First-principles data

* Si8C7Ge (Pm), -1% biaxial strain in the (001) plane: PBE volume 11 Å3/atom
* InGa3Al2N6 (P3m1, trigonal), +1% isotropic strain within the (11-20) plane: PET-MAD-S 1.6 (machine-learned potential) volume 12 Å3/atom
* h-BN (P63/mmc): rev-vdW-DF2 volume 9 Å3/atom [expt.: volume = 9.04 Å³/atom (diffraction)]
* HfPtSi (F-43m, cubic): PET-MAD-S 1.6 (machine-learned potential) volume 19 Å3/atom [expt.: HfPtSi (Pnma): volume = 15.91 Å³/atom (diffraction)]
* Ti5SiN8 (F-43m, cubic), -1% isotropic strain within the (001) plane: PBE volume 10 Å3/atom
* zeta′-Au5Sn, +0.8% isotropic strain within the (10-10) plane: LDA volume 17 Å3/atom [expt.: unstrained Au5Sn (R32): volume = 17.88 Å³/atom (diffraction)]
* rock-salt ZrN, uniaxial [110] strain of -1%: PET-OMAD-S (machine-learned potential) volume 12 Å3/atom [expt.: unstrained ZrN (Fm-3m): volume = 11.99 Å³/atom (diffraction)]
* Pb3HgSe4 (R-3m, rhombohedral): PBEsol volume 27 Å3/atom
* anatase TiO2, +1.2% isotropic strain within the (001) plane: PBEsol volume 11 Å3/atom [expt.: unstrained TiO2 (I41/amd): volume = 11.36 Å³/atom (diffraction)]
* Hg2BrI (I4mm, tetragonal): rev-vdW-DF2 volume 34 Å3/atom
* Ge-IV: r²SCAN volume 21 Å3/atom [expt.: Ge (Fd-3m): volume = 22.63 Å³/atom (298 K, diffraction)]
* FeSi-type OsSi (P213), -2% biaxial strain in the (111) plane: MACE-MPA-0 (machine-learned potential) volume 13 Å3/atom [expt.: unstrained OsSi (P213): volume = 13.22 Å³/atom (diffraction)]